Calculated properties

[optB88-vdW] MgCr3VTe8 (R3m): net moment = 0.71 μB per atom
[LDA] Ni2SbPO8 (Imm2): net moment = 0.17 μB per atom
[r²SCAN] CaCu3O4 (Cmmm, orthorhombic), -1.5% uniaxial strain along [010] (remark: doubtful): net moment = 0.12 μB per atom
[r²SCAN] CmPt2 (Fd-3m, cubic), +1% uniaxial strain along [111], other dimensions held: net moment = 2.35 μB per atom
[r²SCAN] TiCo (Pm-3m, cubic), -3.6% uniaxial strain along [111] (remark: doubtful): net moment = 0.45 μB per atom
[HSE06] Rh5Mn (P-3m1): net moment = 0.65 μB per atom
[LDA] CePt2Zn3 (P6/mmm, hexagonal): net moment = 0.09 μB per atom
[r²SCAN] NaAc2FeO6 (Fm-3m, cubic) (remark: not the ground state): net moment = 0.30 μB per atom
[PBEsol] NaCrTe2 (R-3m, rhombohedral): net moment = 0.75 μB per atom [lab value: NaCrTe2 (P-3m1): saturation moment per atom = 0.65 μB (single crystal, in a saturating field, 2 K, SQUID magnetometry)]
[OFR2] Li2MoF6 (P312), -1.5% biaxial strain in the (0001) plane: net moment = 0.22 μB per atom
[LDA] CaMn2P2 (I4/mmm, tetragonal), -0.5% biaxial strain in the (001) plane: net moment = 0.38 μB per atom
[rMS-RPBEl] BaOsF6 (R-3m), at 5 GPa: net moment = 0.25 μB per atom
[r2SCAN+rVV10] HfTi2CrC4 (C2/m, monoclinic): net moment = 0.23 μB per atom
[PBEsol+SOC] SrReF6 (R-3m), on the lattice of BaReF6: net moment = 0.36 μB per atom
[PBEsol] rosiaite-type NiSb2O6 (P-31m), at 3 GPa: net moment = 0.22 μB per atom
[PBEsol] Mn2Fe3Rh2Ni3 (P4/mmm, tetragonal): net moment = 1.17 μB per atom